HoZn3 (Pnma): calculated and measured properties

Volume
- calculated, r²SCAN: 17.69 Å³/atom
- measured: 18.45 Å³/atom (diffraction)